First-principles data

With DFT (PBEsol), we obtain for O substituting for C in rhombohedral Ti2CN in R-3m (25% O-doped) a lattice constant a of 3.002 Å, a lattice constant c of 14.67 Å, a mean distance from the doped site to its 6 nearest neighbours of 2.175 Å and a change in volume per atom of -0.497 %.
Calculations on the (0001) surface of α-quartz SiO2 in P3221 (9.1 Å film) with DFT (PBEsol) yield an ionization potential of 8.38 eV. Experiment gives SiO2 (amorphous) an ionisation energy of 9.4 eV.
Calculations on rhombohedral RbKSeBr3Cl3 in R3m with SevenNet-l3i5 (machine-learned potential) (remark: doubtful: it includes the strain energy of another functional's geometry) yield an energy of formation of -1.06 eV per atom.
With DFT (PBE), we obtain for B substituting for C in rock-salt tantalum monocarbide (on 1 of 16 sublattice sites) (remark: doubtful: it includes the strain energy of another functional's geometry) a substitution energy of 0.13 eV.
Calculations on C40 TaSi2 in P6422 with DFT (PBE) yield an energy of formation of -0.47 eV per atom. Experiment gives it a formation enthalpy of -28.5 kcal/mol (hexagonal, 298 K).
With DFT (PBEsol), we obtain for Mn substituting for vanadium in orthorhombic VWN2 in Imm2 (on 1 of 8 sublattice sites) a substitution energy of 1.76 eV.
Calculations on Mg substituting for Zn in zinc telluride (ZnTe) (on 1 of 16 sublattice sites) with DFT (PBE) yield a lattice constant a of 6.201 Å, a mean distance from the doped site to its 4 nearest neighbours of 2.785 Å and a change in volume per atom of 1.035 %.
Calculations on aluminium antimonide (AlSb) with DFT (PBE) yield a bulk modulus of 50 GPa. Experiment gives AlSb (F-43m) a bulk modulus of 58.2 GPa.